Compound, Symmetry, System, Functional, Volume [Å³ per atom], measured
tetragonal B₂PAs, P-4m2, -1.5% biaxial strain parallel to (100), r²SCAN, 12.3, -
monoclinic Pb₄Mg₂S₃Se₃, C2/m, -, r²SCAN, 25.2, -
trigonal MgAu₂ZnGa, P3m1, -, HSE03, 18.6, -
monoclinic Ba₃Zn₂Sb₄, C2/m, -, HSE12, 33.5, -
Cs2MgPbS4, I-42m, -, LDA+SOC, 27.8, -
tetragonal TaCu₂, I4/mmm, -, EAM (force field), 13.4, -
orthorhombic Si₃Ge₅, Amm2, -, HSE, 21.8, -
LiCuGa2Se3S, Cm, -, PET-OMat-S (machine-learned potential), 22.1, -
tetragonal MnV₃P₂, I4mm, -, GGA-PBEsol, 12.3, -
ZrTiS4, P-3m1, -0.75% biaxial strain in the (0001) plane, r2SCAN+rVV10, 20.8, -
CsKPdCl4, Pmmm, +3% biaxial strain in the (001) plane, PET-MAD-S 1.6 (machine-learned potential), 34.5, -
hexagonal InGaYP₃, P6₃mc, -, r2SCAN+rVV10, 25.5, -
orthorhombic NbRu₃, Pmm2, -, SevenNet-0 (machine-learned potential), 14.9, -
alpha′-Ga₂S₃, Cc, +2.4% biaxial strain parallel to (001), GGA-PBEsol, 22.2, "unstrained Ga2S3 (Cc): volume = 21.34 Å³/atom (294 K, diffraction)"
YNi3Cu2, P6/mmm, -0.75% biaxial strain in the (0001) plane, HSE, 13.7, -
monoclinic Ca₂La₄CoNi₃, Cm, -1% biaxial strain parallel to (001), HSE12s, 26.6, -
tetragonal Sr₄PbO₅, I4, -, SevenNet-l3i5 (machine-learned potential), 17.9, -
orthorhombic MoW, Amm2, -, r²SCAN, 15.8, -
tetragonal SnGe₃, P-4m2, -0.5% biaxial strain parallel to (001), GFN1-xTB (tight binding), 26.0, -
trigonal GeSi₃, P3m1, -, mBEEF, 20.4, -
CoIn4, Pm-3m, -, SOGGA, 23.4, -
NiAs-type NbS, -, -2% uniaxial strain parallel to [1-100], r2SCAN+SOC, 15.5, unstrained NbS (P63/mmc): volume = 15.42 Å³/atom (diffraction)
orthorhombic ReAl₅, Amm2, -, r²SCAN, 14.8, -
1T-MnSe₂, P-3m1, +2.25% biaxial strain parallel to (0001), r2SCAN+rVV10, 21.2, unstrained MnSe2 (Pa-3): volume = 22.02 Å³/atom (diffraction)